First-principles data

Formula, Space group, Case, Functional, Remark, Work function [eV], experimental value
epsilon-FeSi, P213, "(001) surface, 11.1 Å film", PBEsol, doubtful, 4.65, -
manganese phosphide, Pnma, "(100) face, film thickness 7.7 Å", PBE, -, 4.64, -
PtInGa, F-43m, "(110) face, film thickness 4.4 Å", PBEsol, -, 4.21, -
NbWCr2N2, P4/nmm, "(100) face, film thickness 9.0 Å", PBE, doubtful, 4.20, -
Ba2CuO3, Immm, "(001) face, film thickness 19.5 Å", PBEsol, -, 1.70, -
TiPdGe, P-62m, "(10-10) face, film thickness 9.5 Å", PBE, -, 4.25, -
1T-chromium ditelluride, -, "2D sheet, layer count 1", rev-vdW-DF2, -, 5.30, -
Ru2GeSi, P21, "(100) face, film thickness 9.5 Å", PBE, -, 4.68, -
1T-TaS2, P-3m1, "sheet, 4 layers", rev-vdW-DF2, -, 5.31, TaS2 (P-3m1): work function 5.2 eV
TiTaSi2, Immm, "(100) face, film thickness 5.4 Å", PBE, -, 4.15, -
rutile iridium oxide, -, "(100) face, film thickness 11.4 Å", PBE, -, 6.08, -
WTi3C4, R-3m, "(11-20) face, film thickness 6.1 Å", PBEsol, -, 3.70, -
TiNiGe2, Pmn21, "(010) face, film thickness 11.5 Å", LDA, -, 4.25, -
Si3CGe2, P3m1, "(11-20) face, film thickness 5.5 Å", PBE, -, 4.79, -
potassium, -, "(001)-oriented film, approximately 8 Å thick, with Pb on the outermost K sites", rSCAN, -, 4.50, -
Cu2HfP2, P-3m1, "(10-11) surface, 8.6 Å film", RPBE, -, 5.12, -